- L12 trinickel silicide: PBEsol average volume per atom 10.4 Å^3/atom
- wurtzite Si0.5Ge0.5 (P6_3mc), (0001) in-plane biaxial strain of +1.2%: LDA average volume per atom 21.0 Å^3/atom
- HfGa2 (P6/mmm): PET-MAD-S 1.6 (machine-learned potential) (remark: doubtful: it relaxed to a cell whose proportions differ from the given one's by over 8%) average volume per atom 17.0 Å^3/atom; vs measured: HfGa2 (I41/amd): volume = 17.36 Å³/atom (diffraction)
- BaRh2P2 (I4/mmm): r²SCAN average volume per atom 19.8 Å^3/atom
- B1 scandium nitride: PBE average volume per atom 11.5 Å^3/atom; vs measured: volume = 10.94 Å³/atom (diffraction)
- 2H-silicon, at p = 8 GPa: EDIP (force field) average volume per atom 18.5 Å^3/atom; vs measured: Si (Fd-3m) at ambient pressure: volume = 20.02 Å³/atom (298 K, diffraction)
- cubic aluminum arsenide, -2.4% [110] uniaxial strain: AM05 average volume per atom 22.7 Å^3/atom; vs measured: unstrained AlAs (F-43m): volume = 22.67 Å³/atom (diffraction)
- AlB2N3 (I-4m2): PET-OMat-S (machine-learned potential) average volume per atom 7.4 Å^3/atom
- ZB indium arsenide, at p = 1.5 GPa: SCAN average volume per atom 27.5 Å^3/atom; vs measured: InAs (F-43m) at ambient pressure: volume = 27.79 Å³/atom (diffraction)
- P-Ti3AlC: PBE average volume per atom 14.6 Å^3/atom
- TaWN (P3m1): PET-MAD-S 1.6 (machine-learned potential) average volume per atom 12.8 Å^3/atom
- 1T-LiTiS2 (P-3m1): PET-MAD-S 1.6 (machine-learned potential) average volume per atom 15.8 Å^3/atom; vs measured: volume = 16.03 Å³/atom (diffraction)
- ordered Mg0.5Zn0.5S0.5Se0.5 (R3m): PBE average volume per atom 23.3 Å^3/atom
- rock-salt lithium fluoride, at p = 6 GPa: PBE+D3(BJ) average volume per atom 7.4 Å^3/atom; vs measured: LiF (Fm-3m) at ambient pressure: volume = 8.17 Å³/atom (diffraction)
- Ni3Sn2P2 (R-3m): PET-MAD-S 1.6 (machine-learned potential) average volume per atom 15.6 Å^3/atom
- rhombohedral germanium telluride, (0001) in-plane biaxial strain of -1%: r²SCAN average volume per atom 27.6 Å^3/atom; vs measured: unstrained GeTe (Fm-3m): volume = 27.16 Å³/atom (diffraction)
- cubic Laves phase ZrV2: r²SCAN average volume per atom 16.4 Å^3/atom; vs measured: volume = 17.01 Å³/atom (diffraction)
- 4H-silver (P6_3/mmc), at p = 7.5 GPa: r²SCAN average volume per atom 16.3 Å^3/atom; vs measured: Ag (P63/mmc) at ambient pressure: volume = 18.04 Å³/atom (diffraction)
- Zr4CN3 (P4/mmm): PET-OMAD-S (machine-learned potential) average volume per atom 12.0 Å^3/atom
- antifluorite magnesium silicide, (001) in-plane biaxial strain of -2.4%: r2SCAN+D3(BJ) average volume per atom 20.0 Å^3/atom; vs measured: unstrained Mg2Si (Fm-3m): volume = 21.34 Å³/atom (diffraction)
- rock-salt lanthanum arsenide: LDA average volume per atom 28.0 Å^3/atom; vs measured: volume = 28.72 Å³/atom (diffraction)
- fcc copper, (001) in-plane biaxial strain of -1.6%: GFN1-xTB (tight binding) average volume per atom 13.9 Å^3/atom; vs measured: unstrained Cu (Fm-3m): volume = 11.50 Å³/atom (diffraction)
- K2IBr (P4/mmm): PBE average volume per atom 42.2 Å^3/atom
- lithium (Li) (Im-3m), bcc starting configuration: PBE average volume per atom 20.4 Å^3/atom; vs measured: volume = 21.61 Å³/atom (293 K, diffraction)
- ordered ScSb0.25P0.75 (Pm-3m): PBEsol average volume per atom 19.7 Å^3/atom
- TiNbRu2 (P4/mmm): r²SCAN average volume per atom 15.0 Å^3/atom
- KO3Br (R3m), (0001) in-plane biaxial strain of +3.6%: LDA average volume per atom 15.7 Å^3/atom; vs measured: unstrained KO3Br (R3m): volume = 16.95 Å³/atom (diffraction)
- magnesium germanium nitride (MgGeN2) (P3m1): LDA average volume per atom 11.9 Å^3/atom
- B3 aluminum antimonide, (110) in-plane biaxial strain of -1.5%: PET-MAD-S 1.6 (machine-learned potential) average volume per atom 29.0 Å^3/atom; vs measured: unstrained AlSb (F-43m): volume = 28.86 Å³/atom (diffraction)
- face-centered cubic gold: PBE average volume per atom 17.9 Å^3/atom; vs measured: volume = 16.96 Å³/atom (diffraction)
- ZrSiC2 (R3m), at 10 GPa: PET-MAD-S 1.6+D3(BJ) (machine-learned potential) average volume per atom 12.5 Å^3/atom
- CsK2Bi (Fm-3m): r²SCAN average volume per atom 42.5 Å^3/atom